Calculated properties

Y3Au (Pnma) by r2SCAN => cell volume per atom 29.1 Å³ per atom
SmFe2H6 (R3m), spin-unpolarized by r2SCAN => cell volume per atom 7.3 Å³ per atom
La4Mg3Ni2 (P2/m) by r2SCAN => cell volume per atom 27.1 Å³ per atom
Ti2ZnGe3 (Amm2) by r2SCAN => cell volume per atom 15.7 Å³ per atom
Nb3Co4B7 (Cmcm) by r2SCAN+rVV10 => cell volume per atom 9.2 Å³ per atom [experiment: volume 9.40 Å³/atom (diffraction)]
gamma-Na2Ti3Cl8 by r2SCAN+rVV10 => cell volume per atom 21.8 Å³ per atom [experiment: volume 22.04 Å³/atom (diffraction)]
Mn2Ga3 (I4/mmm) by r2SCAN => cell volume per atom 14.5 Å³ per atom
ScFeSi2 (Cmce) by r2SCAN => cell volume per atom 14.1 Å³ per atom
Cs2CeCl6 (P-3m1) by r2SCAN => cell volume per atom 33.3 Å³ per atom [experiment: volume 32.48 Å³/atom (diffraction)]
Sr2BeO3 (Cmce) by r2SCAN => cell volume per atom 13.2 Å³ per atom
LuP3O9 (Cc) by r2SCAN+rVV10 => cell volume per atom 13.9 Å³ per atom [experiment: LuP3O9 (R-3): volume 14.67 Å³/atom (100 K, diffraction)]
YCu2Ge2 (I4/mmm) by r2SCAN => cell volume per atom 16.7 Å³ per atom
α-Co2P2O7 by r2SCAN+U => cell volume per atom 11.1 Å³ per atom [experiment: Co2P2O7 (C2/m): volume 11.36 Å³/atom (298 K, diffraction)]
Cu2CoO4 (Fd-3m) by r2SCAN => cell volume per atom 9.9 Å³ per atom
beta-Ca2SiO4 (P21/c) by r2SCAN => cell volume per atom 12.3 Å³ per atom [experiment: volume 12.36 Å³/atom (diffraction)]
Ti2NbZn (F-43m) by r2SCAN => cell volume per atom 16.7 Å³ per atom